DFT results

With rev-vdW-DF2, we obtain for Rb2Zn3Se4O12 (#14) an enthalpy of formation of -1.29 eV per atom.
With BEEF-vdW, we obtain for zinc-blende AlP an a of 5.505 Å. In experiments on it, a = 5.44 Å (zincblende).
Calculations on zinc-blende HgTe with PBE yield a mean atomic volume of 36.8 Å³/atom. When it is measured, the volume is 33.70 Å³/atom (diffraction).
With HSE06, corrected for spin-orbit coupling, we obtain for CsGdZnTe3 (Cmcm) a computed band gap Eg of 1.86 eV. When CsGdZnTe3 (Cmcm) is measured, the band gap is 2.13 eV (single crystal, single-crystal optical absorption).